Computed values

r2SCAN gives orthorhombic PbHf2O6 (lead hafnium oxide) (Pbcn) a volume per atom of 12.7 Å³ per atom.

r2SCAN+rVV10 predicts that hexagonal AgSr2AsTe (P63/mmc) has a volume per atom of 29.2 Å³ per atom.

r2SCAN predicts that monoclinic CuNbO3 (copper niobium oxide) (C2/m) has a volume per atom of 13.8 Å³ per atom. Experiment gives CuNbO3 (C2/m) a volume of 13.54 Å³/atom (diffraction).

r2SCAN predicts that tetragonal ZrPt intermetallic (P4/nmm) has a volume per atom of 19.3 Å³ per atom. As measured, ZrPt (Pm-3m) has a volume of 18.13 Å³/atom (diffraction).